Simulation summary

Crystal & Symmetry & Case & Theory & Remark & Result & observed \\
\hline
MgZnC & P4₂22, #93 & - & mBJ & - & strong optical absorption onset E_onset at 10 μm⁻¹ 2.488 eV; optical reflectance for 589 nm light 27.90 %; RI at 589 nm 3.209; 589 nm extinction coefficient 0.299; RI at 193 nm 2.326; 193 nm extinction coefficient 2.148 & - \\
LaCu2BiO2S2 & Cmm2 & - & HSE & - & theoretical Eg^dir 2.275 eV; median photon energy hν for optical transitions 6.517 eV & - \\
Rb₂AgAuH₆ & I4/mmm, #139 & - & r²SCAN & - & cell volume per atom 16.1 Å³/atom & - \\
NbSnPtSe₆ & R3, #146 & - & HSE & - & average DOS within approximately ±0.2 eV of the Fermi level 0.292 states/eV per atom & - \\
MnFePtNi & P4mm, #99 & - & PET-OMat-S (machine-learned potential) & not the ground state & cell volume per atom 13.3 Å³/atom & - \\
C₁₆H₁₁IS & P1, #1 & - & rVV10 & doubtful & effective mass of electrons 3.17 m₀ & - \\
TaZr₂SiGe & Pmc2₁, #26 & - & PET-MAD-S 1.6 (machine-learned potential) & - & ΔHf -0.83 eV atom⁻¹ & - \\
Mg₂PAs₃ & Cmc2₁, #36 & - & GGA-PBEsol & - & wavenumber of the lowest-lying optical phonon at the Brillouin zone centre (negative if imaginary) 33.79 cm⁻¹ & - \\
Ir₂Co₂PdAl₅ & C2/m, #12 & - & r²SCAN & - & theoretical energy gap 0.00 eV & - \\
ZrNbCAs & P3̄m1, #164 & P-3m1 order with 15% unlike pairs & r²SCAN & doubtful & energy measured from that of the P3̄m1 ordering with an unlike-pair fraction of 10% 28.39 meV atom⁻¹ & - \\
SrRh2SiGe & Fmm2 & Fmm2 order & MACE-MPA-0 (machine-learned potential) & - & aggregate shear-wave velocity VS 2.618 km/s; ΘD (elastic) 323.7 K & - \\
AgBiTe₂ (silver bismuth telluride) & P4/mmm, #123 & - & RPA@r2SCAN & doubtful: it includes the strain energy of another functional's geometry & structural energy difference relative to the R3m form -68.66 meV atom⁻¹ & - \\
AuAg₂Sn₄ & C2/m, #12 & +3% biaxial strain in the (001) plane, other dimensions held & HSE12s & - & average DOS within approximately ±0.2 eV of the Fermi level 0.353 states/eV per atom & - \\
Sr₂NiI & P2₁/m, #11 & - & GGA-PBEsol & - & average DOS within approximately ±0.2 eV of the Fermi level 0.595 states/eV per atom & - \\
HgZn3Se2Te2 & Pmm2 & - & GGA-PBEsol & - & ΘD (elastic) 206.5 K & - \\
CdSbP & R3m, #160 & - & GGA-PBEsol & - & cell volume per atom 22.7 Å³/atom & - \\
monoclinic zirconia & P2₁/c, #14 & +3% shear strain between [010] and [100] & PET-MAD-S 1.6 (machine-learned potential) & - & strain-induced change in total energy 4.049 meV atom⁻¹; shear stress τ 3.665 GPa & - \\
Si & P42/mnm & - & Tersoff (force field) & - & cell volume per atom 23.1 Å³/atom & Si (Fd-3m): volume = 20.02 Å³/atom (300 K, diffraction) \\
Hf₂Ge & I4/mcm, #140 & +0.5% uniaxial strain along [001] & r²SCAN & - & cell volume per atom 19.3 Å³/atom & - \\
beta′-AgZn & Pm-3m & - & GGA-PBEsol & - & lattice parameter a 3.116 Å; D_calc 9.511 g/cm3; average nearest-neighbor distance 2.698 Å & a = 3.16 Å (β', cP2) \\
HgZnS₂ & P6₃mc, #186 & - & LDA & - & cell volume per atom 21.4 Å³/atom & - \\
Al₅P₃As₂ & C2, #5 & - & r²SCAN & - & ΔHf -0.70 eV atom⁻¹ & - \\
Br₃F & Cmc2₁, #36 & - & LDA & doubtful: it includes the strain energy of another functional's geometry & ΔHf -0.60 eV atom⁻¹ & - \\
Sr₃Ag₂Zn₂P₄ & P3̄m1, #164 & -1.2% biaxial strain in the (10-10) plane & HSE & - & theoretical energy gap 0.00 eV & - \\